When dolomite-type BaTiB2O6 is calculated with r2SCANh, the volume is 12 Å³ per atom. Experimentally, it has a volume of 11.92 Å³/atom (diffraction).
When D024 Pt3Ti is calculated with r2SCAN meta-GGA, the volume is 15 Å³ per atom. Experimentally, Pt3Ti (P-3m1) has a volume of 14.61 Å³/atom (diffraction).
We ran r2SCAN+rVV10 on orthorhombic Y6SbP4 (space group Cmcm) and found that its volume is 25 Å³ per atom.
We ran r2SCAN meta-GGA on tetragonal thorium iridium silicide (ThIr2Si2) (space group P4/nmm) and found that its volume is 17 Å³ per atom.
When orthorhombic calcium gallium silicide (Ca2GaSi3) (space group Imm2) is calculated with r2SCAN meta-GGA, the volume is 21 Å³ per atom.
When orthorhombic Ga2BaB2O7 (space group Cmcm) is calculated with HSE06 hybrid DFT, the volume is 12 Å³ per atom. Experiment gives it a volume of 12.36 Å³/atom (diffraction).
When rhombohedral Pb7TeBr12 (space group R-3) is calculated with r2SCAN+rVV10, the volume is 38 Å³ per atom.
We ran r2SCAN meta-GGA on orthorhombic Sn3SbTe2 (space group Pnma) and found that its volume is 31 Å³ per atom.